At the LAK level, Ba2TiSnO6 (P4/mmm) (at 4 GPa) shows a theoretical E$_{g}$ (direct) of 3.578 eV.
According to LAK, orthorhombic AsNbO$_{4}$ (Pmn2$_{1}$) ([001] axis strained uniaxially by +2.4%) has a theoretical E$_{g}$ (direct) of 3.005 eV.
According to PBE, tetragonal Ga$_{3}$PAs$_{2}$ (I-4m2) has a theoretical E$_{g}$ (direct) of 0.581 eV.
According to PBE0@PBE, monoclinic Ge$_{3}$Si$_{13}$ (Pm) (+1.5% (001) biaxial strain) has a theoretical E$_{g}$ (direct) of 1.769 eV.
According to PBEsol, cubic NaI (Fm-3m) has a theoretical E$_{g}$ (direct) of 3.862 eV. Measurements on NaI (Fm-3m) find a band gap of 5.8 eV.
According to r2SCAN, orthorhombic BaAl$_{2}$HfO$_{6}$ (Imm2) has a theoretical E$_{g}$ (direct) of 4.392 eV.
According to r2SCAN, rhombohedral Cu$_{3}$TeS$_{3}$Cl (R3m) (+1% (11-20) biaxial strain) has a theoretical E$_{g}$ (direct) of 1.067 eV.
According to HSE06@PBE, vacancy-ordered double perovskite K2PtBr6 (Fm-3m) has a theoretical E$_{g}$ (direct) of 2.198 eV.
According to PBEsol, trigonal Ga$_{7}$AlSb$_{8}$ (P3m1) (remark: doubtful: the gap is so narrow that the bands may be crossed or inverted) has a theoretical E$_{g}$ (direct) of 0.057 eV.
According to PBE0@PBE, a nanosheet of MgSn$_{2}$O$_{3}$ has a theoretical E$_{g}$ (direct) of 3.896 eV.
At the HSE06 level, trigonal BiGe$_{2}$SbSe$_{5}$ (P3m1) shows a theoretical E$_{g}$ (direct) of 0.557 eV.
At the PBE0 level, cubic BaCaHf$_{2}$O$_{6}$ (Fm-3m) shows a theoretical E$_{g}$ (direct) of 6.052 eV.
At the HSE06@PBE level, monoclinic GeSiN$_{2}$O (P2$_{1}$) ([010] axis strained uniaxially by +1%) shows a theoretical E$_{g}$ (direct) of 5.224 eV.
According to PBEsol, TlBiCl4 (Cmmm) has a theoretical E$_{g}$ (direct) of 1.583 eV.
At the HSE06@PBE level, trigonal Al$_{2}$AsP (P3m1) (-1.5% (10-10) biaxial strain) shows a theoretical E$_{g}$ (direct) of 2.479 eV.
At the PBEsol level, In4AlBN6 (P3m1) (at 4 GPa) shows a theoretical E$_{g}$ (direct) of 0.147 eV.
According to PBE+D3(BJ), tetragonal Al$_{5}$As$_{4}$Sb (I-4m2) ((001) biaxial strain, ε$_{∥}$ = +1%, ε$_{⊥}$ = 0) has a theoretical E$_{g}$ (direct) of 1.196 eV.
According to PBEsol+D3(BJ), a nanosheet of Al$_{2}$SeS has a theoretical E$_{g}$ (direct) of 2.560 eV.
According to PBE0@PBE, H3AlO3 (P212121) (-2% biaxial strain in the (001) plane) has a theoretical E$_{g}$ (direct) of 8.624 eV.
According to PBE0, HfTiO4 (I-4m2) (at 5 GPa) has a theoretical E$_{g}$ (direct) of 4.955 eV.
At the rev-vdW-DF2 level, monoclinic WSTe (Pm) ((001) biaxial strain, ε$_{∥}$ = +2%, ε$_{⊥}$ = 0) shows a theoretical E$_{g}$ (direct) of 0.521 eV.
At the PBE level, monoclinic Ba$_{2}$BiTaO$_{6}$ shows a theoretical E$_{g}$ (direct) of 2.603 eV. In the lab, Ba2BiTaO6 (R-3) shows a band gap of 3.2 eV (film, 40 nm, optical absorption).
At the LAK level, tetragonal Cs$_{5}$Sr$_{2}$As$_{3}$ (I4/mmm) shows a theoretical E$_{g}$ (direct) of 0.535 eV.
According to HSE06@PBE, monoclinic InTaCl$_{8}$ (P2) (-0.75% (010) biaxial strain) has a theoretical E$_{g}$ (direct) of 4.202 eV.
According to PBE0@PBE, rhombohedral AgLiTaNbO$_{6}$ (R3) ([0001] axis strained uniaxially by +1%) has a theoretical E$_{g}$ (direct) of 5.041 eV.
According to HSE06, trigonal InGaN$_{2}$ (P3m1) (under 6 GPa pressure) has a theoretical E$_{g}$ (direct) of 1.431 eV. As measured, In0.5Ga0.5N (alloy, wurtzite, P63mc) has a band gap of 1.75 eV (film, 295 K, optical absorption).
According to WC, orthorhombic W$_{3}$MoO$_{12}$ (Pmm2) has a theoretical E$_{g}$ (direct) of 0.300 eV.
At the GW (G0W0 from PBE) level, tetragonal PbClBr (P4/nmm) shows a theoretical E$_{g}$ (direct) of 4.010 eV.
According to PBE0@PBE, orthorhombic CsRb$_{5}$Au$_{2}$Ge$_{8}$ (Pmm2) ((001) biaxial strain, ε$_{∥}$ = -2.4%, ε$_{⊥}$ = 0) (remark: doubtful: the step to a band edge, which was taken from another method's bands, may not hold here) has a theoretical E$_{g}$ (direct) of 2.076 eV.
According to GFN1-xTB (tight binding), 15R-SiC (+1.5% [0001]/[11-20] shear strain) has a theoretical E$_{g}$ (direct) of 3.145 eV. As measured, unstrained SiC (cubic, F-43m) has a smallest direct gap of 6.0 eV (300 K).
According to PBE, monoclinic GeSi$_{3}$O$_{8}$ (C2) has a theoretical E$_{g}$ (direct) of 4.846 eV.
According to r2SCAN+D4, a sheet of Bi2AsSb3Se4Te5 (+2.4% uniaxial strain along a shortest lattice vector) has a theoretical E$_{g}$ (direct) of 0.818 eV.